Simulation summary

crystal, space group, system, theory, remark, result, experiment
4H-silicon, P63/mmc, -, r2SCAN, -, C33 219.3 GPa; C44 57.72 GPa; polycrystalline Poisson's ratio ν (Hill average) 0.216; empirical Vickers hardness estimate 10.32 GPa; polycrystalline longitudinal elastic wave velocity vl 9.020 km/s; S-wave velocity of the polycrystalline material 5.429 km/s, "Si (Fd-3m): Poisson's ratio = 0.23 (substrate, approximate), longitudinal speed of sound = 8.95 km/s (298 K, isotropic average from elastic moduli), transverse speed of sound = 5.84 km/s (approximate); Si (cubic, Fd-3m): Knoop hardness = 1150 kgf/mm² (298 K)"
monoclinic PtMnLi2O4, P2/c, -, PBE+U, -, volume per atom 10.3 Å^3/atom, -
rhombohedral Bi2ZnGeO6, R3, keeping the ZnBi2SnO6 lattice, r2SCAN, -, conduction-band effective mass 0.81 m0, -
Cd2SSe, Cm, +1% biaxial strain in the (100) plane, Stillinger-Weber (force field), -, total energy per atom referenced to zero strain 1.845 meV/atom; half-trace of the in-plane stress tensor (compression negative) 1.118 GPa, -
cubic FeMn12Tm, Fm-3c, -, PBE, -, ΔHf 0.05 eV per atom, -
trigonal ReWSeTe3, P3m1, -, LDA, -, "near-Fermi-level density of states (DOS, window half-width ≈ 0.2 eV) 0.552 states/eV per atom", -
rhombohedral cadmium tin phosphide, R3m, -, LAK, -, "near-Fermi-level density of states (DOS, window half-width ≈ 0.2 eV) 0.045 states/eV per atom", -
orthorhombic SnAl2O5, Cmcm, -, MACE-MPA-0 (machine-learned potential), -, bulk modulus 174 GPa, -
W6C5, C2/m, -, SCAN, doubtful: it includes the strain energy of another functional's geometry, ΔHf 0.21 eV per atom, -
tetragonal EuB2C2, P42/mmc, -, PBE+U, -, volume per atom 11.8 Å^3/atom, -
alpha-PbO2-type SnO2, Pbcn, -, r2SCAN, -, calculated VBM–CBM gap 2.02 eV, "SnO2 (Pbcn): band gap = 3.74 eV (film, optical transmission)"
SrSi6N8, Imm2, -3% uniaxial strain along [001], PET-OMat-S (machine-learned potential), -, total energy per atom referenced to zero strain 11.26 meV/atom; σ_uniaxial (tensile > 0) -9.796 GPa, -
rock-salt lutetium monosulfide, -, -, PBE, -, C44 18.47 GPa; polycrystalline Poisson's ratio ν (Hill average) 0.317; polycrystalline longitudinal elastic wave velocity vl 4.264 km/s; S-wave velocity of the polycrystalline material 2.208 km/s; Debye characteristic temperature from elastic data 273.0 K, -
monoclinic In3Ag5Cu2, Pm, ε_biax = +1.5% in the (001) plane, LDA, -, "near-Fermi-level density of states (DOS, window half-width ≈ 0.2 eV) 0.331 states/eV per atom", -
SnGe2Si2, Cm, +1% biaxial strain in the (001) plane, HSE06@PBE, -, calculated smallest valence-to-conduction band gap at the same k-point 1.070 eV, -
monoclinic GaIn2P3, Cm, -, GW (G0W0@PBEsol), -, calculated smallest valence-to-conduction band gap at the same k-point 1.494 eV, -
Ta3Nb5N8, Imm2, -2.4% uniaxial strain along [001], PBE, -, "near-Fermi-level density of states (DOS, window half-width ≈ 0.4 eV) 0.183 states/eV per atom; total energy per atom referenced to zero strain 10.40 meV/atom; σ_uniaxial (tensile > 0) -12.80 GPa", -
monoclinic AlP2N3, C2/m, -, rev-vdW-DF2, -, theoretical density 2.960 g/cm3; ⟨dNN⟩ 1.719 Å; cell length a 13.68 Å; unit cell dimension b 3.171 Å; c lattice constant 8.012 Å; conventional unit cell angle β 122.2 °, -
tetragonal AlScN2, P4/mmm, "biaxially strained by +2% in the (110) plane, cell otherwise fixed", PBE, -, ⟨dNN⟩ 2.166 Å; shortest N nearest-neighbour distance 2.166 Å; largest N–ligand distance in the first coordination shell 2.219 Å, -
orthorhombic SiS2, Ibam, "-2.25% uniaxial strain along [010], other dimensions held", PBE+D3, -, conduction-band effective mass 0.94 m0, -
trigonal Ga2InP3, P3m1, -, WC, -, conduction-band effective mass 0.08 m0, -
WSSe, P-3m1, -, PBE+D3(BJ), -, theoretical density 8.777 g/cm3; ⟨dNN⟩ 2.471 Å; cell length a 3.214 Å; c lattice constant 24.95 Å, -
monoclinic MoSnCu6S8, Pm, -, PBE0, -, calculated VBM–CBM gap 1.33 eV, -
orthorhombic Zr2PbBaO6, Pmm2, ε_biax = +3% in the (001) plane, PBE+SOC, -, calculated VBM–CBM gap 2.92 eV, -